Within r2SCAN+D3(BJ), a neutral vanadium antisite on the W site (next to 3 S and 3 Se) in VWS₂Se₂ (space group P3m1) (36 atoms per supercell) is found to have a mean outward NN displacement Δr around the defect of -0.050 Å and a largest displacement magnitude among host-lattice atoms of 0.071 Å. The (100) face of Zn₃Ag₄ (space group I4/mmm) (slab thickness = 4.6 Å) was studied in HISS (remark: doubtful), where its electronic density of states near the Fermi level (within about 0.2 eV) equals 0.352 states/eV per atom. Within r²SCAN, the (001) face of Pd₃K₂Te₄ (space group Fmmm) (slab thickness = 13.5 Å) is found to have an E_vac − E_VBM of 3.67 eV. The (101) surface of Co2Pt3Cu (space group P4/mmm) (10.4 Å film) was studied in HSE06, where its total magnetic moment per atom equals 0.90 μB/atom. Within r2SCAN+SOC, Al₁₀CuMo (space group P1̄) is found to have an electronic density of states near the Fermi level (within about 0.4 eV) of 0.469 states/eV per atom. Within PBEsol, a neutral Fe-on-Co antisite (next to 4 B, 3 Co, 5 Fe and 3 Ni) in Fe3Co4NiB4 (space group Cmm2) (36-atom cell) is found to have an electronic density of states near the Fermi level (within about 0.4 eV) of 0.880 states/eV per atom, a spin polarization around the Fermi energy of -33.09 %, a total magnetic moment per cell of 28.46 μB and a maximum atom-resolved spin moment of 1.867 μB. Within HISS, CuPd (space group R3̄m) is found to have an electronic density of states near the Fermi level (within about 0.4 eV) of 0.268 states/eV per atom. Li₅SbO₅ (space group C2/m) was studied in N12, where its average volume per atom equals 9.5 Å3/atom. As measured, it has a volume of 9.64 Å³/atom (diffraction). A neutral Si monovacancy (site 2 of 4) in Sn₃Si₂ (space group Cm) (30 atoms per supercell) was studied in MS1, where its electronic density of states near the Fermi level (within about 0.4 eV) equals 0.233 states/eV per atom. Within r2SCAN+rVV10+SOC, PtSnS₂Se₂ (space group C2) is found to have a formation energy of -0.19 eV atom⁻¹. The (110) face of CaLi₂Br₄ (space group C2/m) (slab thickness = 4.0 Å) was studied in HSE06, where its surface energy equals 0.20 J/m2. The (101̄0) face of IrMn₅ (space group P6̄2m) (slab thickness = 3.8 Å) was studied in r²SCAN (remark: doubtful: it includes the strain energy of another functional's geometry), where its surface energy equals 1.64 J/m2. Within r²SCAN, a B dopant on a Be site in BeLi₂SiTe₄ (space group I4̄) (substitution level 1/4) is found to have an a-axis length of 6.307 Å, a lattice constant c of 10.97 Å, a doped-site bond distance d_avg, averaged over the 4 nearest neighbours of 2.297 Å and a change in average atomic volume of -0.977 %. Within optPBE-vdW, a Lu dopant on a Ta site in GaTa₂C MAX phase (space group P6₃/mmc) (substitution level 1/16) is found to have an electronic density of states near the Fermi level (within about 0.4 eV) of 0.368 states/eV per atom. Within PBEsol, a Br dopant on a Se site (site 1 of 4) in In₂Zn₃Se₆ (space group R3) (substitution level 1/18) is found to have a calculated largest spacing between adjacent energy levels near the Fermi level of 0.807 eV and a calculated ε(lowest unoccupied) − ε(highest occupied) of 0.000 eV. Within r²SCAN, Al₇Rh₈Sb (space group I4/mmm) (closely spaced impurity pair) is found to have an electronic density of states near the Fermi level (within about 0.4 eV) of 0.337 states/eV per atom. Within HSE06, the (100) surface of Rb2RuCl5Br (space group I4mm) (10.6 Å film) is found to have an E_vac − E_VBM of 7.09 eV. Within PET-MAD-S 1.6 (machine-learned potential), Ag₄Pt₄Sc₃Y (space group Cm) (remark: doubtful) is found to have a ΔE_mix vs. Cmcm YPtAg and Cmcm ScPtAg of 16.10 meV per atom. Within PBEsol, a (110) thin film of FeP₄ (ca. 9 Å thick, outermost phosphorus exchanged for arsenic) is found to have an electron affinity χ of 4.42 eV. The (101) face of In₄AuPd (space group P4/mmm) (slab thickness = 3.7 Å) was studied in HSE06 (remark: doubtful: it includes the strain energy of another functional's geometry), where its surface energy equals 0.64 J/m2. Within LDA, a neutral Ni monovacancy in Co₂NiTe₄ (space group I4₁/amd) (28 atoms per supercell) is found to have an electronic density of states near the Fermi level (within about 0.4 eV) of 0.534 states/eV per atom. A neutral native Al interstitial in Al₁₁RhCa (space group P1̄) (26 atoms per supercell) was studied in r2SCAN-L, where its electronic density of states near the Fermi level (within about 0.4 eV) equals 0.389 states/eV per atom. Within PBEsol, the (101̄1) face of NbKO₃ (space group R3̄) (slab thickness = 9.1 Å) is found to have a calculated min. direct gap of 4.044 eV. A neutral B interstitial in MgPtPd4 (space group Cmmm) (36-atom cell) was studied in HSE06, where its electronic density of states near the Fermi level (within about 0.4 eV) equals 0.590 states/eV per atom.